According to DFT (r2SCAN), rhombohedral Na1 O6 Tc2 Y1 [No. 146] has an atomic volume of 12.5 Å³/atom.
According to DFT-PBE, rhombohedral Ir1 Rb1 Te2 [No. 166] has an atomic volume of 30.1 Å³/atom.
At the r²SCAN+rVV10 level, monoclinic Sc1 Se3 Y1 [No. 10] shows an atomic volume of 26.1 Å³/atom.
According to DFT-PBE, Heusler MgNi2Sb has an atomic volume of 14.8 Å³/atom. In the lab, MgNi2Sb (Fm-3m) shows a volume of 13.84 Å³/atom (diffraction).